Computed values

crystal	symmetry	case	functional	cell volume per atom [Å³ per atom]	experiment
1T-hafnium disulfide	-	-	r2SCAN+D3(BJ)	22.2	-
PtZn$_2$Ge	No. 194	-1.5% isotropic strain within the (0001) plane	PBEsol	15.4	-
indium tantalate (InTaO$_4$)	No. 63	-	PET-OMAD-S (machine-learned potential)	14.8	InTaO4 (P2/c): volume = 11.98 Å³/atom (diffraction)
Zr4MoGa3	I4/mcm	at 4 GPa	HSE06	18.2	-
Rb$_2$I$_3$BrF$_2$	No. 107	-	PBEsol	33.5	-
In$_2$AlP$_2$As	No. 156	+0.8% isotropic strain within the (0001) plane	PBEsol	24.8	-
V$_2$AgO$_6$	No. 2	P = 2 GPa	PBEsol	11.2	-
MgGa$_2$SSe$_3$	No. 1	under uniaxial strain of -1% in the [001] direction	PET-OMAD-S (machine-learned potential)	24.0	-
HfPdNiAl	No. 164	-	rSCAN	15.5	-
Pt$_3$Au$_3$NiSn	No. 38	-	PBEsol	15.8	-
Ir$_2$Co$_3$PtAl$_2$	No. 47	-0.5% isotropic strain within the (001) plane	PBEsol	12.6	-
TaNi$_2$B$_4$	No. 71	-	r2SCAN	8.6	-